HSE run on Y2VO5 (Pnma) finished: volume = 13.2 Å³/atom
r²SCAN run on HfMoN2 (P4/mmm) finished: volume = 11.1 Å³/atom
r²SCAN run on Zr2Cu7 (C2/m) finished: volume = 13.8 Å³/atom
r²SCAN run on Ba3(PSe4)(PO4) (P-1) finished: volume = 23.1 Å³/atom
HSE run on Cr5O12 (Pbcn) finished: volume = 12.1 Å³/atom
r²SCAN run on NaZnP (P4/nmm) finished: volume = 18.6 Å³/atom
r²SCAN run on La2Rh3Ga (R-3m) finished: volume = 19.1 Å³/atom
r²SCAN run on Mn2Ga (I4/mmm) finished: volume = 14.5 Å³/atom
r²SCAN run on NaGe2N3 (Cmc2_1) finished: volume = 12.2 Å³/atom
r2SCAN+rVV10 run on TlV2Te4 (C2/m) finished: volume = 29.1 Å³/atom
r²SCAN run on AlPO4 (P2_1) finished: volume = 15.3 Å³/atom; vs lab value: AlPO4 (P3221): volume = 12.88 Å³/atom (298 K, diffraction)
r2SCAN+U run on Ca3Co2O7 (Cmc2_1) finished: volume = 10.9 Å³/atom
r²SCAN run on Y2FeRh3 (P63/mmc) finished: volume = 17.5 Å³/atom
r2SCAN+rVV10 run on liberite (Li2BeSiO4) finished: volume = 8.7 Å³/atom; vs lab value: volume = 8.88 Å³/atom (diffraction)
r2SCAN+rVV10 run on Hg3BeTe4 (I-42m) finished: volume = 31.0 Å³/atom
r2SCAN+U run on YCoW2O8 (P2) finished: volume = 11.9 Å³/atom